Computed values

According to HSE06, LiCaTiTaO6 (P42/n) has a calculated band gap of 4.0 eV.
At the r2SCAN level, tetragonal beryllium platinum sulfide (BePtS₂) (P4̄m2) shows a calculated band gap of 1.4 eV.
At the r2SCAN level, rhombohedral titanium manganese iron silicide (Ti₆MnFe₁₄Si₇) (R3̄) shows a calculated band gap of 0.0 eV.
At the HSE06 level, trigonal calcium magnesium nitride (CaMg₂N₂) (P3̄m1) shows a calculated band gap of 3.3 eV. Experimentally, it has a band gap of 3.2 eV (trigonal P-3m1, powder, 300 K, diffuse reflectance).